According to PBEsol, BaMg2O3 (P-3m1) has a volume of 12.7 Å³ per atom.
According to HSE06, 8H-ZnS (biaxial ε∥ = -1.2%, (10-10) plane) (remark: without LO-TO splitting) has a highest zone-center phonon of 349 cm⁻¹. Measurements on unstrained ZnS (F-43m) find a highest zone-centre phonon of 277 cm⁻¹ (Raman scattering at room temperature).
At the MS-B86bl level, TaAg2Al3 (P4mm) shows a density of states within about 0.2 eV of the Fermi level of 0.424 states/eV per atom.
According to r2SCAN, EuOH (R-3m) (biaxial ε∥ = -4.5%, (0001) plane) has a magnetic moment of 2.00 μB per atom.
At the AM05 level, perovskite YRuO3 shows a density of states within about 0.4 eV of the Fermi level of 0.599 states/eV per atom, a spin polarisation near the Fermi level of -28.09 % and a largest spin moment on one atom of 0.680 μB. When it is measured, the ordered moment is 0.33 μB (for Ru, 1.7 K, neutron powder diffraction).
At the LDA level, CaInSI (R3m) shows a volume of 29.2 Å³ per atom.
According to HSE06, SrZn2Ag3 (P6/mmm) has a density of states within about 0.2 eV of the Fermi level of 0.272 states/eV per atom.
According to r2SCAN+D3(BJ), ZrTi2S3H3Br3 (Cm) has an electron effective mass of 1.38 electron masses.
At the SevenNet-l3i5 (machine-learned potential) level, GaAsS3Se (P1) shows a bulk modulus of 12 GPa.
At the r2SCAN level, Y2AsO2 (I4/mmm) (remark: without LO-TO splitting) shows a highest zone-center phonon of 570 cm⁻¹.
According to SG4, IrPtSn4 (P4/mmm) (+1.6% biaxial strain in the (001) plane) has a lowest optical phonon at the zone centre (negative if imaginary) of 85.05 cm⁻¹.
According to r2SCAN, HfTiSn4 (I422) (remark: doubtful: two programs disagree under PBEsol) has a highest zone-centre vibration of the computed cell of 241.2 cm⁻¹.
At the LDA level, Na2Li2CaP2 (R-3m) (uniaxial [1-100] strain of -0.8%) shows an energy relative to the unstrained cell of 0.339 meV/atom and a uniaxial stress, positive in tension of -0.717 GPa.
According to HLE16, Zr2Rh2AsP (P-4m2) (remark: doubtful) has a mean electronic relative permittivity of 16.74 and a long-wavelength refractive index (mean over directions) of 4.092.
At the r2SCAN-L level, HfSi (F-43m) (remark: doubtful: it includes the strain energy of another functional's geometry) shows an energy relative to the Cmcm structure of 1179 meV/atom.
At the HISS level, CaZnGa2Al (I-4m2) (biaxial ε∥ = -1.5%, (001) plane) shows a volume of 18.8 Å³ per atom.